| Compound | Symmetry | System | observed | Functional | Electron affinity (EA) [eV] |
|---|---|---|---|---|---|
| ZrSe2 | P21/c | (100) surface, 12.8 Å film | ZrSe2 (P-3m1): electron affinity 5.02 eV ((001) face, photoemission threshold minus known band gap) | DFT-LDA | 5.4 |
| CuPt-type In0.5Al0.5P | - | (11-20) face, 8.0 Å thick film | - | AM05 | 3.9 |
| alpha-tin(II) oxide | No. 129 | two-dimensional structure, 3-layer stack | SnO (P4/nmm): electron affinity 3.8 eV (printed film about 4 nm thick, UPS) | RPBE+D3 | 3.7 |
| orthorhombic ordered W0.5Mo0.5O3 | No. 31 | two-dimensional structure, 2-layer stack | - | DFT-LDA | 7.2 |